We ran PBEsol on AsIn$_{3}$O$_{6}$ in R3 and found that its hole effective mass m$_{h}$* harmonically averaged over directions is 2.468 m0. We ran r2SCAN on AlPb$_{2}$NbO$_{6}$ in Pmm2 (keeping the ScPb$_{2}$NbO$_{6}$ lattice) and found that its hole effective mass m$_{h}$* harmonically averaged over directions is 0.722 m0. When BeMgO$_{2}$ in P3m1 is calculated with PBE (remark: doubtful), the hole effective mass m$_{h}$* harmonically averaged over directions is 2.977 m0. We ran AM05 on K$_{3}$Mo$_{2}$O$_{7}$Cl in P6$_{3}$/mmc and found that its hole effective mass m$_{h}$* harmonically averaged over directions is 8.890 m0. We ran PBEsol on an atomically thin sheet of LaTe$_{2}$I$_{2}$ and found that its hole effective mass m$_{h}$* harmonically averaged over directions is 2.907 m0. When HfTi$_{3}$O$_{8}$ in Immm (under uniaxial strain of +1.5% in the [010] direction) is calculated with PBE, the hole effective mass m$_{h}$* harmonically averaged over directions is 3.455 m0, the strain-induced change in total energy is 2.738 meV/atom and the σ (uniaxial, tension positive) is 5.175 GPa. When NaMnAs in P4/nmm (under biaxial strain of +2.4% in the (110) plane, other dimensions fixed) is calculated with PBE (remark: doubtful), the hole effective mass m$_{h}$* harmonically averaged over directions is 0.379 m0. In experiments on CsPbBr3 (Pnma), the hole mass is 0.26 m_e (angle-resolved photoelectron spectroscopy). We ran PBEsol on orthorhombic CsPbBr$_{3}$ and found that its hole effective mass m$_{h}$* harmonically averaged over directions is 1.439 m0. We ran LDA on CaZnSSe in P3m1 and found that its hole effective mass m$_{h}$* harmonically averaged over directions is 0.448 m0. We ran LDA on AuCu$_{5}$Cl$_{6}$ in R3 (remark: doubtful: it relaxed to a cell whose proportions differ from the given one's by over 8%) and found that its hole effective mass m$_{h}$* harmonically averaged over directions is 1.647 m0. When WMo$_{3}$Te$_{8}$ in Imm2 is calculated with LDA, the hole effective mass m$_{h}$* harmonically averaged over directions is 1.353 m0. We ran PBE on Ba$_{2}$MgB$_{6}$O$_{12}$ in R$\bar{3}$ (at a pressure of 3 GPa) and found that its hole effective mass m$_{h}$* harmonically averaged over directions is 2.734 m0.